| formula | space group | measured | functional | result |
|---|---|---|---|---|
| tetragonal Ca2MgF6 | I4/mmm, #139 | - | DFT-LDA | computed minimum direct band gap 6.345 eV |
| wolframite-type indium vanadate | - | InVO4 (Cmcm): volume = 13.53 Å³/atom (diffraction) | hybrid DFT (HSE06) | mean atomic volume 10.9 Å^3/atom |